When La2O2S (P-3m1) is measured, the volume is 19.70 Å³/atom (diffraction). According to SevenNet-l3i5 (machine-learned potential), hexagonal La$_{2}$O$_{2}$S has a volume per atom of 20.0 Å3/atom. According to PET-OMAD-S (machine-learned potential), gallium aluminum phosphide (GaAlP$_{2}$) (P3m1) has a volume per atom of 20.3 Å3/atom. As measured, unstrained AlN (P63mc) has a volume of 10.43 Å³/atom (diffraction). According to MEAM (force field), wurtzite AlN (P63mc) (+3% uniaxial strain along [11-20]) has a volume per atom of 10.5 Å3/atom. When ZrC (Fm-3m) at ambient pressure is measured, the volume is 12.98 Å³/atom (298 K, diffraction). At the GGA-PBEsol level, rock-salt ZrC (Fm-3m) (at 4 GPa) shows a volume per atom of 12.5 Å3/atom. At the r²SCAN level, In2GaN3 (P-3m1) shows a volume per atom of 11.6 Å3/atom. At the DFT-LDA level, zinc-blende AlP shows a volume per atom of 20.2 Å3/atom. According to r2SCAN+D3(BJ), intermetallic Cs$_{3}$Bi (Fm$\bar{3}$m) has a volume per atom of 50.0 Å3/atom. As measured, Sr2InTaO6 (I4/m) has a volume of 13.68 Å³/atom (diffraction). According to MACE-MPA-0 (machine-learned potential), strontium indium tantalum oxide (Sr$_{2}$InTaO$_{6}$) (I4/m) has a volume per atom of 13.9 Å3/atom.